DFT results

## rock-salt RbH [Fm-3m]
LDA results
ν_VRH: 0.222
longitudinal acoustic velocity (polycrystalline average): 3.088 km s⁻¹
polycrystalline transverse sound velocity: 1.846 km s⁻¹
ΘD (elastic): 210.3 K

## tetragonal ordered Ga0.5Al0.5P [P-4m2], biaxially strained by +3.6% in the (110) plane, cell otherwise fixed
GFN1-xTB (tight binding) results
ΔE vs. the undeformed cell: 25.35 meV/atom
average in-plane stress (σxx + σyy)/2 (tensile > 0): 4.748 GPa

## hexagonal Os2 Zr1 [P63/mmc]
PBEsol results
elastic constant C33: 424.4 GPa
elastic constant C44: 81.14 GPa
ν_VRH: 0.349
longitudinal acoustic velocity (polycrystalline average): 5.144 km s⁻¹
polycrystalline transverse sound velocity: 2.480 km s⁻¹
ΘD (elastic): 326.1 K
measured: Debye temperature 346 K (polycrystal, calorimetric, low-temperature heat capacity)

## 9R Li [R-3m], +1.12% shear strain between [11-20] and [0001]
r2SCAN+D4 results
density of electronic states g(E) within roughly 0.2 eV on either side of the Fermi level: 0.457 states/eV per atom
average Fermi velocity: 8.522 10⁵ m/s
ΔE vs. the undeformed cell: 0.056 meV/atom
σ_shear: 0.066 GPa

## trigonal B2 In1 N2 P1 [P3m1]
HSE03 results
calculated smallest direct gap: 1.046 eV

## tetragonal Hf1 N3 Nb2 [I4/mmm]
PET-OMAD-S (machine-learned potential) results
cell volume per atom: 10.9 Å³ per atom

## V2AlC MAX phase [P63/mmc], at 6 GPa
PBEsol results
lattice parameter a: 2.849 angstrom
cell parameter along the c axis: 12.90 angstrom
density ρ: 5.160 g/cm3
average distance from each atom to its closest neighbor: 2.158 angstrom
smallest first-neighbour distance of vanadium: 1.985 angstrom
longest V–X distance (X = first-shell neighbor): 1.985 angstrom
measured: V2AlC (P63/mmc) at ambient pressure: a = 2.914, c = 13.141 Å (polycrystal, powder X-ray diffraction), density 4.81 g/cm³ (polycrystal)

## fluorite CdF2 [Fm-3m]
LDA results
minimum optical phonon frequency ω_min at the Γ point (imaginary modes negative): 245.1 cm^-1

## HgZnTe2 [P3m1]
PET-OMAD-S (machine-learned potential) results
cell volume per atom: 31.2 Å³ per atom

## trigonal C1 N2 V1 Zr2 [P3m1]
PBEsol results
density of electronic states g(E) within roughly 0.2 eV on either side of the Fermi level: 0.401 states/eV per atom
arithmetic mean of the Voigt and Reuss shear moduli: 167.6 GPa
polycrystalline Young's modulus (Hill): 415.5 GPa
elastic constant C11: 470.5 GPa
elastic constant C12: 132.4 GPa
elastic constant C13: 183.9 GPa

## ScGa3N4 [Cm]
PBEsol results
ΘD (elastic): 542.5 K

## zinc-blende GaSb [F-43m], -3% uniaxial strain along [001]
PET-MAD-S 1.6 (machine-learned potential) results
ΔE vs. the undeformed cell: 3.887 meV/atom
axial stress under uniaxial loading (tensile positive): -1.468 GPa